{"compound": "CdPbGeO4", "space_group": "Pmc21", "method": "r²SCAN", "a-axis length [angstrom]": 3.295, "lattice constant b [angstrom]": 9.926, "cell parameter along the c axis [angstrom]": 5.979, "density ρ [g/cm3]": 7.747, "avg. NN distance r_NN [angstrom]": 2.089}
{"compound": "rhombohedral LaAlO₃", "space_group": "R3̄c, no. 167", "method": "r²SCAN", "a-axis length [angstrom]": 5.364, "cell parameter along the c axis [angstrom]": 13.10, "density ρ [g/cm3]": 6.529, "avg. NN distance r_NN [angstrom]": 2.025, "shortest O nearest-neighbour distance [angstrom]": 1.901, "longest O bond length in the first coordination shell [angstrom]": 1.901, "measured": "a = 3.793 Å (perovskite, pseudocubic lattice parameter), density 6.51 g/cm³ (pseudocubic perovskite, single crystal, 298 K)"}
{"compound": "ordered ZnS₀.₂₅Se₀.₂₅Te₀.₅", "space_group": "P3m1, no. 156", "method": "r²SCAN", "a-axis length [angstrom]": 4.124, "cell parameter along the c axis [angstrom]": 13.47, "density ρ [g/cm3]": 5.255, "avg. NN distance r_NN [angstrom]": 2.473}
{"compound": "Pt₄Sn", "space_group": "I4/m, no. 87", "method": "r²SCAN", "a-axis length [angstrom]": 6.288, "cell parameter along the c axis [angstrom]": 4.088, "density ρ [g/cm3]": 18.47, "avg. NN distance r_NN [angstrom]": 2.782}
{"compound": "Ca₃AlO", "space_group": "Pm3̄m, no. 221", "method": "r²SCAN", "a-axis length [angstrom]": 4.824, "density ρ [g/cm3]": 2.414, "avg. NN distance r_NN [angstrom]": 2.612, "shortest O nearest-neighbour distance [angstrom]": 2.412, "longest O bond length in the first coordination shell [angstrom]": 2.412}
{"compound": "RuNiZnGa", "space_group": "F-43m", "method": "r²SCAN", "a-axis length [angstrom]": 5.864, "density ρ [g/cm3]": 9.712, "avg. NN distance r_NN [angstrom]": 2.539}
{"compound": "TaRuAs", "space_group": "F4̄3m, no. 216", "system": "-1.5% (111) biaxial strain", "method": "r²SCAN", "a-axis length [angstrom]": 5.910, "density ρ [g/cm3]": 11.49, "avg. NN distance r_NN [angstrom]": 2.550, "shortest Ta nearest-neighbour distance [angstrom]": 2.549, "longest Ta bond length in the first coordination shell [angstrom]": 2.591, "ε_⊥ (normal to the (111) plane) [%]": 1.475}
{"compound": "GaAl2P3", "space_group": "P31m", "method": "r²SCAN", "a-axis length [angstrom]": 6.684, "cell parameter along the c axis [angstrom]": 6.351, "density ρ [g/cm3]": 2.928, "avg. NN distance r_NN [angstrom]": 2.366}
{"compound": "Mg₂InN", "space_group": "R3̄m, no. 166", "method": "r²SCAN", "a-axis length [angstrom]": 3.219, "cell parameter along the c axis [angstrom]": 22.66, "density ρ [g/cm3]": 4.347, "avg. NN distance r_NN [angstrom]": 2.396}
{"compound": "wurtzite CdS", "system": "+1% (112̄0) biaxial strain", "method": "r²SCAN", "a-axis length [angstrom]": 4.187, "cell parameter along the c axis [angstrom]": 6.841, "density ρ [g/cm3]": 4.669, "avg. NN distance r_NN [angstrom]": 2.553, "shortest Cd nearest-neighbour distance [angstrom]": 2.553, "longest Cd bond length in the first coordination shell [angstrom]": 2.562, "measured": "unstrained CdS (P63mc): density 4.82 g/cm³ (300 K); unstrained CdS (hexagonal, P63mc): a = 4.136, c = 6.713 Å"}
{"compound": "SrOBr", "space_group": "C2/m, no. 12", "method": "r²SCAN+D3(BJ)", "a-axis length [angstrom]": 6.599, "lattice constant b [angstrom]": 4.857, "cell parameter along the c axis [angstrom]": 9.159, "density ρ [g/cm3]": 4.163, "avg. NN distance r_NN [angstrom]": 2.337, "angle between the a and c axes of the conventional cell [degrees]": 93.97}
{"compound": "α-CO", "space_group": "P213", "method": "HSE06+D3", "remark": "doubtful: two programs disagree under rVV10", "a-axis length [angstrom]": 5.605, "measured": "a = 5.64 Å (cubic)"}
{"compound": "La₂Se", "space_group": "Cmc2₁, no. 36", "method": "r²SCAN", "a-axis length [angstrom]": 4.164, "lattice constant b [angstrom]": 7.215, "cell parameter along the c axis [angstrom]": 13.94, "density ρ [g/cm3]": 5.660, "avg. NN distance r_NN [angstrom]": 3.017, "average distance between Se and its 6 nearest neighbours [angstrom]": 3.019}
{"compound": "WMoN", "space_group": "P2/m", "method": "r²SCAN", "a-axis length [angstrom]": 4.991, "lattice constant b [angstrom]": 2.872, "cell parameter along the c axis [angstrom]": 5.295, "density ρ [g/cm3]": 13.55, "avg. NN distance r_NN [angstrom]": 2.148, "angle between the a and c axes of the conventional cell [degrees]": 108.4}
{"compound": "KNbO₃", "space_group": "P4mm, no. 99", "method": "r²SCAN", "a-axis length [angstrom]": 3.975, "cell parameter along the c axis [angstrom]": 4.107, "density ρ [g/cm3]": 4.605, "avg. NN distance r_NN [angstrom]": 2.092, "measured": "a = 3.997, c = 4.063 Å (tetragonal); KNbO3 (orthorhombic, Amm2): density 4.621 g/cm³ (single crystal)"}
{"compound": "In₆NP₂As₃", "space_group": "P3m1, no. 156", "system": "-2% (0001) biaxial strain", "method": "r²SCAN", "a-axis length [angstrom]": 4.065, "cell parameter along the c axis [angstrom]": 20.62, "density ρ [g/cm3]": 5.569, "avg. NN distance r_NN [angstrom]": 2.469, "shortest In nearest-neighbour distance [angstrom]": 2.167, "longest In bond length in the first coordination shell [angstrom]": 2.627}
{"compound": "MgAgCl₃", "space_group": "P3̄1m, no. 162", "system": "-1.2% (112̄0) biaxial strain", "method": "r²SCAN", "a-axis length [angstrom]": 6.578, "cell parameter along the c axis [angstrom]": 6.030, "density ρ [g/cm3]": 3.469, "avg. NN distance r_NN [angstrom]": 2.494, "shortest Cl nearest-neighbour distance [angstrom]": 2.484, "longest Cl bond length in the first coordination shell [angstrom]": 2.530}
{"compound": "ordered Mg₀.₂Cd₀.₄Zn₀.₄Te", "space_group": "Imm2, no. 44", "method": "r²SCAN", "a-axis length [angstrom]": 4.481, "lattice constant b [angstrom]": 4.486, "cell parameter along the c axis [angstrom]": 32.02, "density ρ [g/cm3]": 5.251, "avg. NN distance r_NN [angstrom]": 2.726}
{"compound": "Li₂TeIBr₅", "space_group": "Cm, no. 8", "method": "HSE06+D3", "a-axis length [angstrom]": 6.887, "lattice constant b [angstrom]": 11.83, "cell parameter along the c axis [angstrom]": 6.617, "density ρ [g/cm3]": 4.119, "avg. NN distance r_NN [angstrom]": 2.673, "angle between the a and c axes of the conventional cell [degrees]": 92.73}
{"compound": "hcp Ag", "space_group": "P63/mmc", "method": "r²SCAN", "a-axis length [angstrom]": 2.903, "cell parameter along the c axis [angstrom]": 4.753, "density ρ [g/cm3]": 10.33, "avg. NN distance r_NN [angstrom]": 2.903, "average distance between Ag and its 12 nearest neighbours [angstrom]": 2.905, "measured": "a = 2.93, c = 4.79 Å (diffraction); Ag (Fm-3m): density 10.5 g/cm³ (pure)"}
{"compound": "SnSTe", "space_group": "C2/m", "system": "+1.6% biaxial strain in the (100) plane", "method": "r²SCAN+rVV10", "a-axis length [angstrom]": 13.14, "lattice constant b [angstrom]": 3.930, "cell parameter along the c axis [angstrom]": 6.824, "density ρ [g/cm3]": 5.277, "avg. NN distance r_NN [angstrom]": 2.725, "shortest Sn nearest-neighbour distance [angstrom]": 2.632}
{"compound": "Pb₅SnS₅Se", "space_group": "P3m1, no. 156", "system": "+3.6% (0001) biaxial strain", "method": "r²SCAN", "a-axis length [angstrom]": 4.380, "cell parameter along the c axis [angstrom]": 19.95, "density ρ [g/cm3]": 6.981, "avg. NN distance r_NN [angstrom]": 3.012, "shortest Se nearest-neighbour distance [angstrom]": 3.037, "longest Se bond length in the first coordination shell [angstrom]": 3.106}
{"compound": "ordered In₀.₂₅Al₀.₇₅As", "space_group": "Amm2, no. 38", "method": "r²SCAN", "a-axis length [angstrom]": 4.087, "lattice constant b [angstrom]": 8.180, "cell parameter along the c axis [angstrom]": 11.56, "density ρ [g/cm3]": 4.255, "avg. NN distance r_NN [angstrom]": 2.476}
{"compound": "GaAl₂N₂P", "space_group": "Cm, no. 8", "method": "r²SCAN", "a-axis length [angstrom]": 11.12, "lattice constant b [angstrom]": 3.358, "cell parameter along the c axis [angstrom]": 4.736, "density ρ [g/cm3]": 3.772, "avg. NN distance r_NN [angstrom]": 1.981, "angle between the a and c axes of the conventional cell [degrees]": 114.5}
{"compound": "CuBSSe", "space_group": "I2₁2₁2₁, no. 24", "method": "r²SCAN", "a-axis length [angstrom]": 5.033, "lattice constant b [angstrom]": 5.236, "cell parameter along the c axis [angstrom]": 9.354, "density ρ [g/cm3]": 4.995, "avg. NN distance r_NN [angstrom]": 2.067, "average distance between Cu and its 4 nearest neighbours [angstrom]": 2.328}
{"compound": "ordered Cs₀.₅Li₀.₅CuBr₂", "space_group": "I222, no. 23", "system": "uniaxial strain ε = -1% along [100]", "method": "r²SCAN", "a-axis length [angstrom]": 6.608, "lattice constant b [angstrom]": 8.512, "cell parameter along the c axis [angstrom]": 9.168, "density ρ [g/cm3]": 3.777, "avg. NN distance r_NN [angstrom]": 2.477, "shortest Li nearest-neighbour distance [angstrom]": 2.547}
{"compound": "Pt3Ni2Au", "space_group": "P4/mmm", "system": "at 10 GPa", "method": "GGA-PBEsol", "a-axis length [angstrom]": 2.704, "cell parameter along the c axis [angstrom]": 10.97, "density ρ [g/cm3]": 18.62, "avg. NN distance r_NN [angstrom]": 2.577, "shortest Pt nearest-neighbour distance [angstrom]": 2.548, "longest Pt bond length in the first coordination shell [angstrom]": 2.834}
{"compound": "CaMnCl₆", "space_group": "C2, no. 5", "method": "r²SCAN+rVV10", "a-axis length [angstrom]": 6.464, "lattice constant b [angstrom]": 11.24, "cell parameter along the c axis [angstrom]": 6.065, "density ρ [g/cm3]": 2.487, "avg. NN distance r_NN [angstrom]": 2.333, "angle between the a and c axes of the conventional cell [degrees]": 111.2}
{"compound": "ordered InP₀.₈Sb₀.₂", "space_group": "Cm, no. 8", "method": "HSE06", "a-axis length [angstrom]": 14.12, "lattice constant b [angstrom]": 4.260, "cell parameter along the c axis [angstrom]": 10.44, "density ρ [g/cm3]": 4.980, "avg. NN distance r_NN [angstrom]": 2.580, "angle between the a and c axes of the conventional cell [degrees]": 119.5}
{"compound": "Nb₂CuCS₂", "space_group": "P3m1, no. 156", "system": "-1% (112̄0) biaxial strain", "method": "r²SCAN", "a-axis length [angstrom]": 3.343, "cell parameter along the c axis [angstrom]": 8.914, "density ρ [g/cm3]": 6.209, "avg. NN distance r_NN [angstrom]": 2.210, "shortest Cu nearest-neighbour distance [angstrom]": 2.162, "longest Cu bond length in the first coordination shell [angstrom]": 2.287}
{"compound": "α-quartz SiO2", "space_group": "P3221", "system": "-2% biaxial strain in the (0001) plane", "method": "r²SCAN", "a-axis length [angstrom]": 4.821, "cell parameter along the c axis [angstrom]": 5.444, "density ρ [g/cm3]": 2.731, "avg. NN distance r_NN [angstrom]": 1.611, "shortest O nearest-neighbour distance [angstrom]": 1.611, "longest O bond length in the first coordination shell [angstrom]": 1.616, "measured": "unstrained SiO2 (low quartz (α quartz), P3121): a = 4.913, c = 5.405 Å; unstrained SiO2 (β-quartz (low-temperature, trigonal), P3121): density 2.65 g/cm³ (298 K)"}
{"compound": "Mg₂ZnAs₂", "space_group": "P3m1, no. 156", "system": "-2.25% (0001) biaxial strain", "method": "r²SCAN", "a-axis length [angstrom]": 4.045, "cell parameter along the c axis [angstrom]": 6.823, "density ρ [g/cm3]": 4.532, "avg. NN distance r_NN [angstrom]": 2.565, "shortest Zn nearest-neighbour distance [angstrom]": 2.491, "longest Zn bond length in the first coordination shell [angstrom]": 2.934}